We ran r2SCAN+rVV10 on Ba₂PtZnC₆ (space group P-6m2) and found that its formation energy per atom is -0.3 eV per atom.

Experimentally, KF (NaCl structure, Fm-3m) has a band gap of 11.0 eV (approximate value). We ran DD-r2SCANH on potassium fluoride (space group P6₃/mmc) and found that its computed band gap is 12.2 eV.

We ran DFT-PBEsol on the (113) surface of Ti2Fe4GeSi (space group P4/mmm) (no spin) and found that its surface formation energy is 3.0 J/m2.

We ran DFT-r2SCAN on TiMnFeCo (space group F-43m) and found that its V/N is 12 Å³/atom.

We ran DFT-r2SCAN on TiAl₇ (space group Fm-3m) and found that its mass density is 3.10 g/cm^3, its E_hull (compound itself excluded from the hull) is 70 meV/atom, its E_coh is 3.88 eV per atom and its D(E_F) is 0.61 per eV per atom.

When the (211) face of Nd₅NSe₄ (space group P2₁/m) is calculated with DFT-r2SCAN (remark: on (211), N next to Nd, H to N and Nd), the r2SCAN E_act for NH₃_ads dissociation is 0.49 eV and the r2SCAN TS energy for NH₃ dissociation relative to the gas-phase molecule and clean surface is -0.34 eV.

When the (110) surface of Li2Mo2O7 (space group P-1) is calculated with r2SCAN+U+rVV10, the surface formation energy is 0.5 J/m2.

We ran DFT-r2SCAN on Ba₄Zr₄Al₁₄Te (space group P4/mmm) and found that its mass density is 4.14 g/cm^3, its E_hull (compound itself excluded from the hull) is 140 meV/atom, its E_coh is 4.11 eV per atom and its D(E_F) is 0.40 per eV per atom.

When AlSi₆C₆NH (space group P-3m1) (orbitals: Al C H N Si) is calculated with r2SCAN+rVV10, the monolayer CBM C(s) fraction is 5 %, the C p-orbital character of the CBM in the freestanding monolayer is 5 %, the monolayer CBM H(s) fraction is 23 %, the monolayer CBM N(s) fraction is 2 %, the N p-orbital character of the CBM in the freestanding monolayer is 1 % and the monolayer CBM Si(s) fraction is 0.00 %.

When Ti₆Pt₇Ge₃As₄ (space group R3) (compare: mixture) is calculated with RPBE, the DFT-RPBE band gap energy E_g is 0.81 eV.

When Ca₄SnSe₂S₃ (space group R-3m) is calculated with DD-r2SCANH with spin-orbit coupling, the computed band gap is 2.5 eV.

When NbTeI (space group C2/m) is calculated with r2SCAN+D4, the mass density is 6.49 g/cm^3, the E_hull (compound itself excluded from the hull) is 10 meV/atom and the D(E_F) is 0.33 per eV per atom.

When the (0001) face of Ni₂Al₄Se (space group R-3m) is calculated with DFT-r2SCAN, the surface formation energy is 0.0 J/m2.

We ran DFT-HSE06 on CaAgAsO₄ (space group Pnma) and found that its formation energy per atom is -1.7 eV per atom.

We ran DFT-r2SCAN on Ti₂TaMo₃Ru (space group Pnma) and found that its formation energy per atom is -0.3 eV per atom.

When the (01-12) surface of Ni2O3 (space group R-3c) is calculated with RPBE, the ΔE_H (RPBE) is -1.08 eV, the RPBE E_ad(OOH) is 3.93 eV and the difference in adsorption energy (H minus OOH) calculated with the RPBE functional is -5.02 eV.

When Ti₃B₅O (space group P-3m1) is calculated with DFT-r2SCAN, the V/N is 9 Å³/atom.

We ran DFT-r2SCAN on Sc12V8C19 (space group R3m) and found that its V/N is 11 Å³/atom.

As measured, PbO (P4/nmm) has a volume of 19.64 Å³/atom (diffraction). When lead(II) oxide (space group P4/n) is calculated with HSE06+D3, the V/N is 20 Å³/atom.

When Cs₂AgVTe₄ (space group Fddd) is calculated with r2SCAN+rVV10, the V/N is 39 Å³/atom.

When a neutral Tb vacancy in TbSiSe3 (space group R-3) (Tb-rich) is calculated with DFT-r2SCAN, the formation energy E_f is 7.9 eV.

We ran DFT-r2SCAN on petedunnite (CaZnSi₂O₆) (space group C2/c) and found that its shear modulus is 62 GPa and its Young's modulus of elasticity is 158 GPa.

When a V_N⁰ center in Mo₆Ni₃GaN₂ (space group C2) is calculated with DFT-r2SCAN, the change in total cell magnetization due to one vacancy is 0.00 Bohr magnetons.

We ran DFT-r2SCAN on Hf3Cu4Sn4 (space group P-43m) (elements: metals) and found that its minimum site-exchange energy of two unlike atoms is 1.59 eV.